Calculated properties

formula; symmetry; case; method; remark; result; experimental value
SmRh3B2; P6/mmm; -; GGA-PBE; -; volume 13.5 Å³ per atom; volume 13.25 Å³/atom (diffraction)
MnThF8; Amm2, No. 38; -; r2SCAN meta-GGA; -; volume 15.6 Å³ per atom; -
Th6PdSi2; I4/mcm, No. 140; -; r2SCAN meta-GGA; -; "density 10.72 g/cm³; energy above competing phases 57 meV/atom; cohesive energy 5.95 eV/atom; states at Fermi level 1.22 per eV per atom"; -
lead aluminate; Ama2, No. 40; -; GGA-PBE; -; formation energy -2.46 eV per atom; -
Li2MnH4; Pbam, No. 55; -; r2SCAN meta-GGA; -; "largest atomic moment 3.42 μB; magnetisation 0.00 T; lead of parallel spins over the best other order -31 meV per magnetic atom"; -
SnI2; C2/m; -; r2SCAN+rVV10; -; formation energy -0.52 eV per atom; formation enthalpy -144 kJ/mol, or -0.497 eV per atom (at 298 K, from heats of solution)
(PH3Cl)(ICl2); P1; -; r2SCAN+D4; -; "density 2.64 g/cm³; energy above competing phases 95 meV/atom"; -
TaMnFe4Ge2; R-3m, No. 166; -; GGA-PBE; -; "density 10.23 g/cm³; energy above competing phases 5 meV/atom; cohesive energy 5.06 eV/atom; states at Fermi level 0.54 per eV per atom"; -
O2H5I; Cm; -; r2SCAN+rVV10; -; "density 2.65 g/cm³; cohesive energy 3.20 eV/atom"; -
Rb2GeBr6; Fm-3m; -; r2SCAN+rVV10; -; volume 31.1 Å³ per atom; -
Co9Ni; P-3m1, No. 164; -; r2SCAN meta-GGA; -; volume 10.7 Å³ per atom; -
K3LiCr2O8; P-3m1; ion: K, by: vacancy, directions: 3; a learned potential (on structures that it relaxed and DFT didn't); -; migration barrier for K by vacancies in all three directions, by a learned potential 1.19 eV; -
CeOsIr; Imma, No. 74; -; r2SCAN meta-GGA; -; "shear modulus 64 GPa; Young's modulus 173 GPa"; -
Cs2U3Si2O13; R-3m, No. 166; -; r2SCAN meta-GGA; -; formation energy -3.13 eV per atom; -
Na3Ni10O20; P2/m, No. 10; -; r2SCAN+rVV10; -; volume 11.3 Å³ per atom; -
hexagonal cesium nickel trifluoride; -; -; r2SCAN+U; the magnetic order is undecided; magnetic moment 0.40 μB per atom; CsNiF3 (phase not stated): saturation moment per atom 0.12 μB (4.2 K, not the form ordering near 2.7 K)
(AsHCl2)(PHCl2); P1; -; r2SCAN+D4; -; magnetic moment 0.00 μB per atom; -
RbNaGe2Cl6; R3, No. 146; -; a learned potential, which relaxed it where DFT didn't; -; "volume, as a learned potential alone relaxes it 29.77 Å³ per atom; formation energy, as a learned potential alone relaxes it -1.418 eV per atom; energy above rivals, as a learned potential alone relaxes it 52 meV per atom"; -
CuAlSi2N4; Pc, No. 7; -; r2SCAN meta-GGA; -; magnetic moment 0.00 μB per atom; -
BaLa2ZnS5; I4/mcm, No. 140; -; r2SCAN meta-GGA; -; formation energy -2.18 eV per atom; -
NbOF; R3m; -; GGA-PBE; -; magnetic moment 0.00 μB per atom; -
Ca2YSbO6; C2/m, No. 12; -; r2SCANh; -; magnetic moment 0.00 μB per atom; -
MnGeO3; Fddd; -; r2SCAN+U; -; formation energy -1.90 eV per atom; -
sodium iodate; Cc, No. 9; -; r2SCAN+rVV10; -; magnetic moment 0.00 μB per atom; -